DFT results

## HfSiO4 (hafnium silicate) (I4_1/amd), Na substituting for Hf (Na_{Hf}), with 25% sodium
sX-LDA results
theoretical largest eigenvalue gap in the neighborhood of the Fermi level: 3.283 eV
theoretical energy gap between occupied and unoccupied states: 0.529 eV
total magnetization of the cell: 3 Bohr magnetons
max. atomic spin moment ms: 0.512 Bohr magnetons
measured: undoped HfSiO4 (amorphous): band gap 6.0 eV

## In3Ga2Al3P8 (Pm)
DD-PBE0 results
theoretical largest eigenvalue gap in the neighborhood of the Fermi level: 1.937 eV
theoretical energy gap between occupied and unoccupied states: 1.937 eV

## AlIn3N4 (Pc), P substituting for N (P_{N}) (site 4 of 4), substitution level 1/16
DFT (LDA) results
theoretical largest eigenvalue gap in the neighborhood of the Fermi level: 0.297 eV
theoretical energy gap between occupied and unoccupied states: 0.297 eV

## RbCrO3Cl (P21/c), neutral O interstitial, 24-atom cell
hybrid DFT (HSE06) results
theoretical largest eigenvalue gap in the neighborhood of the Fermi level: 3.838 eV
theoretical energy gap between occupied and unoccupied states: 3.838 eV

## Al4In2P5Sb (Cm), neutral Al vacancy (V_{Al}) (site 2 of 4), calculated in a cell of 36 atoms
DD-r2SCANH results
remark: doubtful
theoretical largest eigenvalue gap in the neighborhood of the Fermi level: 0.721 eV

## Al6GaAs7 (I-4m2), neutral As vacancy (V_{As}) (site 2 of 4), calculated in a cell of 28 atoms
hybrid DFT (HSE06) results
theoretical largest eigenvalue gap in the neighborhood of the Fermi level: 0.873 eV
theoretical energy gap between occupied and unoccupied states: 0.000 eV

## Pb3Sn3SSe5 (P3m1), neutral Pb vacancy (site 2 of 3), 36-atom cell
hybrid DFT (HSE06) results
theoretical largest eigenvalue gap in the neighborhood of the Fermi level: 0.419 eV

## GeSi5N8 (I-4)
GW (G0W0@r2SCAN) results
theoretical largest eigenvalue gap in the neighborhood of the Fermi level: 5.459 eV
theoretical energy gap between occupied and unoccupied states: 5.459 eV

## GeSiN2O (Pmm2), P substituting for N (P_{N}) (next to 1 Ge and 2 Si), substitution level 1/16
r2SCANh results
theoretical largest eigenvalue gap in the neighborhood of the Fermi level: 4.522 eV
theoretical energy gap between occupied and unoccupied states: 4.522 eV

## ScInF4 (C2/c), Hg substituting for In, 1 in 6
DD-RSH-CAM results
remark: doubtful: a hybrid seldom loses a moment, so this one has probably kept a false state from its start
theoretical largest eigenvalue gap in the neighborhood of the Fermi level: 2.799 eV
theoretical energy gap between occupied and unoccupied states: 0.000 eV
total magnetization of the cell: 0.000 Bohr magnetons
max. atomic spin moment ms: 0.000 Bohr magnetons

## LiIO3 (lithium iodate) (P3), Co substituting for Li (Co_{Li}), substitution level 1/6
HSEsol results
theoretical largest eigenvalue gap in the neighborhood of the Fermi level: 2.268 eV
theoretical energy gap between occupied and unoccupied states: 1.124 eV
total magnetization of the cell: 2 Bohr magnetons
max. atomic spin moment ms: 1.934 Bohr magnetons
measured: undoped LiIO3 (P63): band gap 4.37 eV (room-temperature experimental gap)

## Ga2Te2BrI (Cm), neutral antisite Te on the I sublattice (Te_{I}), calculated in a cell of 36 atoms
B3PW91 results
theoretical largest eigenvalue gap in the neighborhood of the Fermi level: 1.415 eV
theoretical energy gap between occupied and unoccupied states: 1.415 eV
total magnetization of the cell: 1 Bohr magnetons
max. atomic spin moment ms: 0.553 Bohr magnetons

## LiNa4I5 (Immm), neutral I vacancy (V_{I}) (site 1 of 3), calculated in a cell of 50 atoms
hybrid DFT (HSE06) results
theoretical largest eigenvalue gap in the neighborhood of the Fermi level: 3.378 eV
theoretical energy gap between occupied and unoccupied states: 0.765 eV
total magnetization of the cell: 1 Bohr magnetons
max. atomic spin moment ms: 0.012 Bohr magnetons

## ReK3C4N4O2 (P-1), neutral antisite N on the C sublattice (N_{C}) (site 1 of 2), calculated in a cell of 28 atoms
DFT (r2SCAN) results
theoretical largest eigenvalue gap in the neighborhood of the Fermi level: 1.943 eV
theoretical energy gap between occupied and unoccupied states: 0.802 eV

## CaB2N4H16 (C2/m)
BEEF-vdW results
theoretical largest eigenvalue gap in the neighborhood of the Fermi level: 6.018 eV
theoretical energy gap between occupied and unoccupied states: 6.018 eV

## MgSe (magnesium selenide) (P4_2/mnm)
DFT (PBEsol) results
theoretical largest eigenvalue gap in the neighborhood of the Fermi level: 2.502 eV
theoretical energy gap between occupied and unoccupied states: 2.502 eV
measured: MgSe (zinc blende, F-43m): band gap 4.05 eV (300 K)